DFT results

FeCo₃GeSi₃ (R3, rhombohedral); PET-OMat-S (machine-learned potential); K_0: 193 GPa
ordered InP₀.₅As₀.₅ (P-4m2, tetragonal); SevenNet-0 (machine-learned potential); K_0: 50 GPa
YGaN₂ (P4/mmm, tetragonal); GGA-PBEsol; K_0: 170 GPa
Hf₂ZrTiSi₄ (Pm, monoclinic); PET-MAD-S 1.6 (machine-learned potential); K_0: 136 GPa
2H-WTe₂ (P6₃/mmc, hexagonal); DFT-LDA; K_0: 56 GPa
cubic NbN, at the lattice parameters of ZrN; GGA-PBEsol; K_0: 191 GPa [observed: NbN (Fm-3m): bulk modulus 319 GPa (on a polycrystal)]
trigonal Se (P3₁21, trigonal); r²SCAN+D3(BJ); K_0: 19 GPa [observed: bulk modulus 9.097 GPa]
Li₂FeCl₄ (Cmmm, orthorhombic); PET-OMat-S (machine-learned potential); K_0: 23 GPa
CdCu3S4 (P3m1); DFT-LDA; K_0: 95 GPa
CdZnGa₄O₈ (F-43m, cubic); MACE-MPA-0 (machine-learned potential); K_0: 158 GPa
LaAu3Al7 (R-3c); MACE-MPA-0 (machine-learned potential); K_0: 109 GPa
GaAlNSb (Pmm2); PET-OMat-S (machine-learned potential); K_0: 67 GPa
rock-salt ScN; AM05; K_0: 208 GPa [observed: bulk modulus 221 GPa (powder, synchrotron XRD in a diamond anvil cell to 53.9 GPa)]
CsCl-type PdAl; DFT-LDA; K_0: 183 GPa
NbNi₉Ga₂ (P4/mmm, tetragonal); PET-OMat-S (machine-learned potential); K_0: 190 GPa
rock-salt LaP; MACE-MPA-0 (machine-learned potential); K_0: 69 GPa [observed: bulk modulus 67 GPa]
HfSiO₄ (F-43m, cubic); rev-vdW-DF2; K_0: 108 GPa
Mg₃Cu₅O₈ (Pm, monoclinic); SevenNet-0 (machine-learned potential); K_0: 113 GPa
HfTaNb₂N₄ (P-6m2, hexagonal), P-6m2 chemical order, 20% hetero-pairs; PET-OMat-S (machine-learned potential); K_0: 315 GPa
ordered Sn₀.₅Si₀.₅O₂ (R-3m, rhombohedral); rigid-ion Morse (force field); K_0: 98 GPa
Ga₄P₂AsSb (P-42m, tetragonal), at the lattice parameters of In₄P₂AsSb; GGA-PBE; K_0: 17 GPa
TiCrN₂ (Pmm2, orthorhombic); SevenNet-l3i5 (machine-learned potential); K_0: 312 GPa
ZnZrI₆ (R3, rhombohedral); PET-OMat-S+D3(BJ) (machine-learned potential); K_0: 13 GPa
CdB2CGe (Pmn21); PET-OMat-S (machine-learned potential); K_0: 89 GPa